Computed values

cobalt copper iridium oxide CoCuIr4O8 (F-43m) | r²SCAN (remark: doubtful: it includes the strain energy of another functional's geometry) | formation energy: -0.7 eV per atom
InBi (P63mc) | r²SCAN (remark: doubtful) | density of states within about 0.2 eV of the Fermi level: 0.030 states/eV per atom
Pd2BaPAs (P4mm) | GGA-PBEsol | volume: 21 Å³ per atom
ordered Ta0.5Nb0.5N (P-6m2) | PET-OMat-S (machine-learned potential) | energy relative to the Pmm2 order: 1.437 meV/atom
2H-WSe2, +2% (0001) biaxial strain | GFN1-xTB (tight binding) | volume: 19 Å³ per atom [experimental value: unstrained WSe2 (P63/mmc): volume 20.26 Å³/atom (diffraction)]
titanium nickel germanide TiNiGe2 (Pmn2_1), -1.5% strain applied along the [100] axis | GGA-PBEsol | longest distance from Ti to its first shell of neighbours: 2.646 Å | mean transverse strain: 0.679 %
lanthanum palladium titanium oxide La2PdTi3O10 (I-4m2) | GGA-PBEsol | density: 5.976 g/cm³ | mean distance to the nearest neighbour: 1.986 Å | lattice constant a: 3.845 Å | lattice constant c: 25.85 Å | mean distance from the Pd site to its 4 nearest neighbours: 1.980 Å
δ-MoN (P6_3mc), -2% strain applied along the [0001] axis | GGA-PBE | volume: 10 Å³ per atom [experimental value: unstrained MoN (P63mc): volume 10.01 Å³/atom (diffraction)]
zinc germanide Zn2Ge (Fm-3m) | revTPSS | formation energy: 0.1 eV per atom
strontium zirconium lead oxide Sr2ZrPbO6 (P4mm) | GGA-PBEsol | density: 6.397 g/cm³ | mean distance to the nearest neighbour: 2.180 Å | lattice constant a: 4.159 Å | lattice constant c: 8.548 Å | shortest distance from Pb to another atom: 2.112 Å
GeSi4C5 (P3m1) | GFN1-xTB (tight binding) | calculated band gap: 2.3 eV
Mo2N (I41/amd), -2% biaxial strain in the (001) plane | r²SCAN | density of states within about 0.2 eV of the Fermi level: 0.657 states/eV per atom | energy relative to the unstrained cell: 15.90 meV/atom | mean in-plane stress, positive in tension: -11.09 GPa
ordered Ga0.75Al0.25N (P3m1), +2% (0001) biaxial strain | PET-MAD-S 1.6 (machine-learned potential) | volume: 11 Å³ per atom
PbSn3SeS3 (Imma) | GGA-PBEsol | volume: 25 Å³ per atom
CdI2-type TiTe2, under 2 GPa pressure | optB88-vdW | density of states within about 0.2 eV of the Fermi level: 0.459 states/eV per atom | mean Fermi velocity: 4.768 10⁵ m/s
cubic Laves phase Al2Lu (Fd-3m) | r²SCAN (remark: doubtful) | density of states within about 0.2 eV of the Fermi level: 0.575 states/eV per atom
ordered Si0.5Ge2.5N4 (Pm), +1.6% strain applied along the [010] axis | GGA-PBE | uniaxial stress, positive in tension: 5.729 GPa
half-Heusler BiPtY | PET-OMat-S (machine-learned potential) (remark: without LO-TO splitting) | highest zone-center phonon frequency: 153 cm⁻¹
lanthanum niobium oxide LaNbO4 (P-4m2) | MS2 | calculated band gap: 1.7 eV [experimental value: LaNbO4 (monoclinic fergusonite, C2/c): band gap 4.35 eV (powder, UV-vis diffuse reflectance)]
ordered ZnS0.5Se0.5 (Ima2) | PET-MAD-S 1.6 (machine-learned potential) | formation energy: -0.9 eV per atom
fluorite CaF2, -0.5% (001) biaxial strain | GGA-PBE | mean electron effective mass: 0.55 electron masses
Mg6Se5Te (P3m1) | SevenNet-0 (machine-learned potential) | formation energy: -1.2 eV per atom
wurtzite SiGe (P63mc) | MS2 (remark: doubtful: it includes the strain energy of another functional's geometry) | formation energy: 0.1 eV per atom
tetragonal LaC2 (I4/mmm) | GGA-PBEsol | formation energy: -0.1 eV per atom [experimental value: formation enthalpy -17 kcal/mol (298 K)]